Computed values

optB86b-vdW gives orthorhombic TaNbAsP [Imm2] (-1.2% isotropic strain within the (010) plane) a volume of 17 Å³/atom. DFT (PBE) predicts that orthorhombic Sr2ZrTiO6 [Pmm2] has a volume of 14 Å³/atom. PBE+D3(BJ) predicts that TaWMo2Se8 [Cm] has a volume of 20 Å³/atom. As measured, unstrained As2Se3 (C2/m) has a volume of 23.13 Å³/atom (diffraction). PET-OMat-S+D3(BJ) (machine-learned potential) predicts that As2Se3 [C2/m] (+2% biaxial strain in the (100) plane) has a volume of 24 Å³/atom. DFT (PBE) gives orthorhombic SmScFe4Si4 [Pma2] a volume of 14 Å³/atom. DFT (PBE) gives Ge9Sn [R3m] a volume of 25 Å³/atom. SevenNet-0 (machine-learned potential) gives spinel MgGa2O4 [Fd-3m] (-3% biaxial strain in the (001) plane) a volume of 11 Å³/atom. PBE+U gives orthorhombic Li2MnNiO4 [Imma] a volume of 9 Å³/atom. r2SCAN meta-GGA predicts that FeSi-type PtGa has a volume of 15 Å³/atom. PET-MAD-S 1.6+D3(BJ) (machine-learned potential) predicts that In4GaN5 [R3m] has a volume of 15 Å³/atom. LAK predicts that monoclinic HfTaNb2N4 [P2/m] (pressurized to 2.5 GPa) has a volume of 11 Å³/atom. DFT-LDA gives SbP2 [P21/m] a volume of 20 Å³/atom. DFT (PBEsol) gives monoclinic Nb3AsP2 [C2] (+1.6% isotropic strain within the (001) plane) a volume of 16 Å³/atom. Experiment gives unstrained NiO (Fm-3m) a volume of 9.12 Å³/atom (diffraction). rigid-ion Morse (force field) gives cubic nickelous oxide (-2.4% isotropic strain within the (001) plane) a volume of 9 Å³/atom. GFN1-xTB (tight binding) gives trigonal Bi5AsSe3Te3 [P3m1] a volume of 28 Å³/atom. DFT (PBE) predicts that trigonal Mg3SSeTe [P3m1] has a volume of 28 Å³/atom. DFT (PBEsol) predicts that orthorhombic KLaHf2O6 [Amm2] has a volume of 14 Å³/atom. SevenNet-l3i5 (machine-learned potential) predicts that MoMn [R-3m] (remark: not the ground state) has a volume of 14 Å³/atom. Experimentally, Ge (Fd-3m) has a volume of 22.64 Å³/atom (298 K, diffraction). GFN1-xTB (tight binding) predicts that 4H-Ge [P63/mmc] has a volume of 24 Å³/atom. DFT (PBE) predicts that Mg2Ge3O8 [P63mc] has a volume of 11 Å³/atom. DFT (PBE) gives tetragonal MnFe2Ni2 [P4/mmm] (remark: doubtful) a volume of 11 Å³/atom. BLYP gives rhombohedral Au4SnIn [R3] (pressurized to 8 GPa) a volume of 21 Å³/atom. PET-MAD-S 1.6 (machine-learned potential) predicts that SnGeO4 [Cmmm] (+1.5% uniaxial strain along [100]) has a volume of 11 Å³/atom. DFT (PBEsol) predicts that tetragonal Pt3Ni3Sn2 [P-4m2] (-0.8% strain applied along the [110] axis) has a volume of 14 Å³/atom. DFT (PBEsol) gives orthorhombic Sn2CGe [Pmm2] (remark: doubtful: it relaxed to a cell whose proportions differ from the given one's by over 8%) a volume of 21 Å³/atom. PET-OMAD-S (machine-learned potential) gives monoclinic GaAl3N4 [Pm] (+1.2% strain applied along the [100] axis) a volume of 11 Å³/atom. PBE+D3(BJ) predicts that WMo2VTe8 [Pm] (-1% biaxial strain in the (001) plane) has a volume of 24 Å³/atom. rev-vdW-DF2 predicts that monoclinic NbReS2Se2 [Cm] has a volume of 20 Å³/atom. Stillinger-Weber (force field) predicts that tetragonal Hg2SSe [P-4m2] has a volume of 27 Å³/atom. DFT (PBEsol) predicts that CdHgSTe [P3m1] (-1.5% biaxial strain in the (0001) plane) has a volume of 29 Å³/atom. PBE+U predicts that Li5Cr4FeO10 [R-3m] has a volume of 9 Å³/atom. In experiments on CuSe (P63/mmc), the volume is 19.31 Å³/atom (diffraction). DFT (PBEsol) predicts that tetragonal cupric selenide [P42/mmc] has a volume of 21 Å³/atom.